DFT results

At the HSEsol level, molybdenum substituting for titanium (Mo_Ti) in NiTi in Pnma (1/16 substitution) shows a N(E) within ~0.4 eV of E_F of 0.541 states/eV per atom.

At the DFT (PBEsol) level, tellurium substituting for selenium (Te_Se) (site 1 of 3) in Cr7Se8 in C2/m (1/16 substitution) shows a N(E) within ~0.4 eV of E_F of 0.616 states/eV per atom, a spin polarization near E_F of 7.43 %, a cell spin magnetic moment of 7.302 Bohr magnetons and a maximum spin magnetic moment on a single atom of 3.037 Bohr magnetons.

According to DFT (r2SCAN), In substituting for Ti (next to 9 Pd and 5 Ti) in Ti3Pd5 in P4/mmm (16.7% In) has a N(E) within ~0.4 eV of E_F of 0.623 states/eV per atom.

According to SevenNet-l3i5 (machine-learned potential), a neutral copper monovacancy (V_Cu) (7-fold site) in ScCu9Al2 in C2/m (36-atom simulation cell, with respect to the elemental phases) (remark: doubtful: a label or description may not fit the structure that was computed) has an energy of formation of 0.19 eV.

At the DFT (PBEsol) level, CaC2-type BaO2 (remark: doubtful) shows a lattice constant c of 6.754 Å. As measured, it has a = 3.802, c = 6.779 Å (diffraction).

At the DFT (r2SCAN) level, Zr substituting for Hf in HfCrPt6 in P4/mmm (1 in 4) shows a N(E) within ~0.4 eV of E_F of 0.816 states/eV per atom, a spin polarization near E_F of 43.40 %, a cell spin magnetic moment of 12.82 Bohr magnetons and a maximum spin magnetic moment on a single atom of 3.386 Bohr magnetons.

At the DFT (PBEsol) level, a Th2NSbO(100) slab in I-4m2 (thickness t = 8.0 Å) shows a calculated band gap E_g of 0.00 eV.

According to DFT (r2SCAN), lead substituting for indium (Pb_In) in L12 Pt3In in Pm-3m (Pb doping level: 12.5%) has an a of 4.024 Å, an average bond length at the dopant site (12 nearest neighbors) of 2.881 Å and a relative change in mean atomic volume of 0.768 %.

According to GLLB-SC, ordered MgAs0.75P1.25 in P1 has a calculated band gap E_g of 2.28 eV.

At the DFT (r2SCAN) level, Ni5AgIn9 in P31m shows a N(E) within ~0.4 eV of E_F of 0.291 states/eV per atom.

At the OFR2 level, La2NiPdZn in Cm shows a calculated band gap E_g of 0.00 eV.

At the DFT (r2SCAN) level, phosphorus substituting for sulfur (P_S) (next to 2 Hf and 1 Sb) in a sheet of HfSbS4 (1/24 substitution) shows an a of 3.680 Å, a unit cell dimension b of 6.463 Å, a thickness between the outermost atoms of 3.039 Å, an average bond length at the dopant site (3 nearest neighbors) of 2.569 Å and a ΔA_atom/A_atom of -0.419 %.

According to HSE12, a TiNi2Cu(110) slab in P4/mmm (thickness t = 4.3 Å) has a calculated band gap E_g of 0.00 eV.

According to DFT (r2SCAN), CoNiMn2 in P4/mmm (remark: doubtful) has an excess enthalpy over a mechanical mixture of Pm-3m NiMn and Pm-3m CoMn of -39.67 meV per atom.

According to DFT (PBEsol), cobalt substituting for chromium (Co_Cr) in L12 CrPd3 in Pm-3m (1/8 substitution) has an a of 3.839 Å, an average bond length at the dopant site (12 nearest neighbors) of 2.709 Å and a relative change in mean atomic volume of -0.401 %.

At the hybrid DFT (HSE06) level, ordered Mg0.75Cd0.125Zn0.125S in P4/mmm shows a calculated largest gap near E_F of 1.266 eV and a calculated occupied-unoccupied gap of 1.266 eV.

According to DFT (r2SCAN), ordered PbS0.2Se0.6Te0.2 in Cm (remark: doubtful) has a m_h* (harmonic average over directions) of 0.142 m_0.

At the DFT-LDA level, ordered In0.2Ga0.2Al0.6Sb in Imm2 (remark: doubtful: it includes the strain energy of another functional's geometry) shows a formation energy of -0.16 eV/atom.

According to BEEF-vdW, a Sc6Zr2Ag(10-10) slab in P-62m (thickness t = 14.6 Å) has a calculated band gap E_g of 0.00 eV.

At the DFT (PBEsol) level, La4RuCu3 in Pmm2 shows a N(E) within ~0.4 eV of E_F of 0.877 states/eV per atom, a Hill shear modulus of 14.75 GPa, a Young's modulus E in the Hill approximation of 40.78 GPa, a ν (Hill average) of 0.383, a polycrystalline longitudinal sound velocity of 3.214 km s⁻¹ and a transverse elastic wave velocity in the polycrystal of 1.402 km s⁻¹.

At the DFT (r2SCAN) level, a neutral aluminum monovacancy (V_Al) (site 2 of 3) in La2Au3Al4Ge in P-4m2 (30 atoms per supercell) shows a N(E) within ~0.4 eV of E_F of 0.440 states/eV per atom.

At the HSE06+D3(BJ) level, Hf2TiS4Se2 in P-3m1 shows a formation energy of -1.62 eV/atom.

According to hybrid DFT (HSE06), InSnI3 in C2/m has a calculated band gap E_g of 2.10 eV.

According to r2SCAN-L, ordered GaSe0.75S0.25 in C2/m has an electron effective mass m* of 0.19 m_0.